Computed values

According to HSE06@PBE, the (010) surface of Ga3P2As (space group Imm2) (5.9 Å film) has an electron affinity of 4.66 eV.
At the DFT (PBE) level, wurtzite InN (space group P63mc, no. 186) shows a volume of 16.1 Å³/atom. Measurements on InN (P63mc) find a volume of 15.39 Å³/atom (diffraction).